When ScZnAlO<sub>4</sub> (R3m, no. 160) is calculated with r2SCAN meta-GGA, the mean atomic volume is 10.8 Å³/atom.

In the lab, AlH3 (Pnnm) at ambient pressure shows a volume of 9.52 Å³/atom (293 K, diffraction). We ran r2SCAN meta-GGA on alpha-aluminum hydride (at 1.5 GPa) and found that its mean atomic volume is 8.0 Å³/atom.